Benchmark for RbBiCr4O14 (P21/c)

Volume
- measured: 15.68 Å³/atom (diffraction)
- calculated, r2SCAN meta-GGA: 15.69 Å³/atom